First-principles data

Crystal & Symmetry & System & Theory & Remark & Result & lab value \\
\hline
TiSiC2 & P3m1 & +1% uniaxial strain along [0001] & GLLB-SC & doubtful & CBM effective mass 0.36 m0 & - \\
lithium scandium sulfide (LiScS$_2$) & R$\bar{3}$m, no. 166 & under 4 GPa & LDA & - & hole conductivity effective mass (directional harmonic mean) 0.606 m0 & - \\
lutecium & P6$_3$/mmc, no. 194 & under 1.5 GPa & PBE & - & V/N 28.2 Å^3/atom & Lu (P63/mmc) at ambient pressure: volume 29.50 Å³/atom (diffraction) \\
zincblende cadmium monosulfide & - & - & PBEsol & doubtful & direction-averaged optical dielectric constant 6.443; isotropic average of the lattice thermal conductivity tensor at 300 K 15.83 W/(m K); average κ$_L$ at 300 K (isotopically pure) 16.71 W/(m K); static refractive index n(0) averaged over directions 2.538 & electronic permittivity 5.27 (zincblende), refractive index 2.5 (hawleyite, at 589 nm); CdS (P63mc): thermal conductivity 0.2 W/(cm K) (300 K) \\
gallium aluminum nitride (Ga$_2$AlN$_3$) & P3m1, no. 156 & +2% biaxial strain parallel to (0001) & PBEsol & - & strain component in the direction normal to (0001) -0.813 % & - \\
indium monophosphide & - & -1.5% axial strain in the [111] direction & GW (G0W0 from PBE) & - & calculated minimum direct energy gap 1.259 eV & unstrained InP (F-43m): band gap 1.35 eV (300 K) \\
Ir-Cu compound IrCu & Pmmn, no. 59 & - & PBEsol & - & electronic density of states near the Fermi level (within about 0.2 eV) 1.036 states/eV per atom; mean Fermi speed 2.834 10⁵ m/s; Hill shear modulus 94.58 GPa; Young's modulus E in the Hill approximation 251.5 GPa; isotropically averaged Drude plasma energy 5.244 eV; product of resistivity and electron mean free path, averaged over directions 7.574 10⁻¹⁶ Ω m² & - \\
B2 ScCd & Pm$\bar{3}$m, no. 221 & - & PBEsol & - & electronic density of states near the Fermi level (within about 0.2 eV) 1.072 states/eV per atom; mean Fermi speed 3.250 10⁵ m/s; isotropically averaged Drude plasma energy 4.158 eV; product of resistivity and electron mean free path, averaged over directions 11.27 10⁻¹⁶ Ω m² & - \\
2H-stannic sulfide & P$\bar{3}$m1, no. 164 & under 3 GPa & PBEsol on HSE06 bands+SOC & - & electron mobility averaged over all directions at 300 K 138.1 cm2/V·s; 300 K electron mobility parallel to the basal plane 126.9 cm2/V·s; electron mobility μ$_e$ in the c direction at 300 K 160.6 cm2/V·s; directionally averaged hole mobility at 300 K 40.54 cm2/V·s; hole drift mobility μ$_p$ (⊥ c, T = 300 K) 14.44 cm2/V·s; c-axis hole mobility at 300 K 92.74 cm2/V·s & SnS2 (P-3m1) at ambient pressure: electron mobility 50 cm²/(V s) (single crystal) \\
wurtzite carborundum & - & - & r2SCAN+D4 & - & calculated minimum direct energy gap 4.503 eV & SiC (3C, F-43m): smallest direct gap 5.8 eV (X5v-X1c critical point transition, assigned with band calculation, reflectivity) \\
calcium magnesium dioxide & P4/mmm, no. 123 & - & LDA & doubtful: it includes the strain energy of another functional's geometry & formation energy referenced to the Fm$\bar{3}$m phases of CaO and MgO 156.5 meV atom⁻¹ & - \\
rock-salt ZnO & Fm-3m & at 3 GPa & rigid-ion Morse (force field) & - & V/N 8.9 Å^3/atom & ZnO (P63mc) at ambient pressure: volume 11.80 Å³/atom (diffraction) \\
NiAs-type SnCu & P6$_3$/mmc, no. 194 & - & PBE & - & electronic density of states near the Fermi level (within about 0.2 eV) 0.329 states/eV per atom; mean Fermi speed 11.55 10⁵ m/s & - \\
titanium aluminum germanide (Ti$_3$AlGe) & Pm$\bar{3}$m, no. 221 & - & PBEsol & - & minimum optical phonon frequency ω$_{min}$ at the Γ point (imaginary modes negative) -121.9 cm-1 & - \\
TaNbMo2 & Fm-3m & - & r²SCAN & - & Debye temperature from elastic constants 342.1 K & - \\
magnesium zinc selenide (MgZnSe$_2$) & P3m1, no. 156 & -0.5% biaxial strain parallel to (0001) & PBEsol & - & lattice parameter along the a axis 4.061 Å; unit cell dimension c 6.733 Å; theoretical density 4.277 g/cm3; mean nearest-neighbor separation 2.468 Å; shortest bond length from Mg to its first coordination sphere 2.522 Å; maximum distance from Mg to its first-shell neighbors 2.580 Å & - \\